First-principles data

A two-dimensional (2D) nanosheet of PtSSe was studied in WC, where its calculated E_gap equals 1.46 eV.
ilmenite-type MgSiO3 was studied in HSE06, where its calculated E_gap equals 8.04 eV. Experiment gives MgSiO3 (enstatite, Pbca) a band gap of 8.8 eV (300 K, normal-incidence specular reflectance).
Within r2SCAN, TaWO4 (space group P-42_1m) is found to have a calculated E_gap of 0.00 eV.
Pb2SeTe (space group C2/m) (C2/m-ordered) was studied in PBE0, where its calculated E_gap equals 1.33 eV. When PbSe0.5Te0.5 (alloy, Fm-3m) is measured, the band gap is 0.3 eV (300 K, optical gap).
In2CS (space group P3m1) ((0001) biaxial strain, ε = +2%) was studied in AM05, where its calculated E_gap equals 0.00 eV.
In4N3As (space group Amm2) ((010) biaxial strain, ε = -1%) was studied in PBE, where its calculated E_gap equals 0.00 eV.
LaNbO4 (space group P-4m2) (using the YNbO4 cell parameters) was studied in HSEsol, where its calculated E_gap equals 2.39 eV. When unstrained LaNbO4 (monoclinic fergusonite, C2/c) is measured, the band gap is 4.35 eV (powder, UV-vis diffuse reflectance).
naquite (FeSi) was studied in PBEsol (remark: doubtful: the gap is so narrow that the bands may be crossed or inverted), where its calculated E_gap equals 0.13 eV. As measured, FeSi (P213) has a band gap of 0.06 eV (cubic, approximate, below 100 K; gap closes at higher temperature).
Al2Bi2Te3 (space group R-3m) was studied in LDA, where its calculated E_gap equals 0.00 eV.
W2MoSi6 (space group C222) was studied in HSE06, where its calculated E_gap equals 0.34 eV.
Within GLLB-SC, pyrochlore In2Ge2O7 ((110) biaxial strain, ε = +1%) is found to have a calculated E_gap of 3.23 eV. Experimentally, unstrained In2Ge2O7 (C2/m) has a band gap of 4.43 eV.
Within SCAN, MoRe2O9 (space group P4/mmm) is found to have a calculated E_gap of 0.00 eV.
W2Mo2S7Se (space group P3m1) (at 0.5 GPa) was studied in rev-vdW-DF2, where its calculated E_gap equals 0.75 eV.
Sc5PtSb3 (space group P6_3/mcm) (using the Sc5NiSb3 cell parameters) was studied in PBE, where its calculated E_gap equals 0.00 eV.
rhombohedral GeTe ((11-20) biaxial strain, ε = +1.6%) was studied in PBE, where its calculated E_gap equals 0.45 eV. Experimentally, unstrained GeTe (R3m) has an optical gap of 0.5 eV.
Within LDA, Ga2TeSe (space group R3m) ((0001) biaxial strain, ε = -1%) is found to have a calculated E_gap of 0.26 eV. Experimentally, GaTe0.5Se0.5 (alloy, monoclinic, C2/m) has a band gap of 1.8 eV (nanostructure, photoluminescence).
CaB2SnO6 (space group R-3) was studied in PBEsol, where its calculated E_gap equals 3.61 eV.
Mo2SeTe3 (space group P-6m2) (+1% biaxial strain in the (0001) plane) was studied in GLLB-SC, where its calculated E_gap equals 0.52 eV.
Within PBEsol, AlAsO4 (space group I-4) (using the AlPO4 cell parameters) is found to have a calculated E_gap of 4.42 eV.
CaCdF2I2 (space group R-3m) was studied in HSE06@PBE, where its calculated E_gap equals 3.88 eV.
Within PBE+U, R-phase BiFeO3 ((0001) biaxial strain, ε = -1.5%) is found to have a calculated E_gap of 2.25 eV.
zinc-blende CdTe ((111) biaxial strain, ε = +2%) was studied in B3LYP, where its calculated E_gap equals 1.47 eV. Measurements on unstrained CdTe (sphalerite, F-43m) find a band gap of 1.5 eV (at Γ).
InGaPAs (space group P3m1) (2 GPa) was studied in HSE06+D3(BJ), where its calculated E_gap equals 0.79 eV.
HfSnO4 (space group P-4m2) was studied in GW (G₀W₀@PBE), where its calculated E_gap equals 3.08 eV.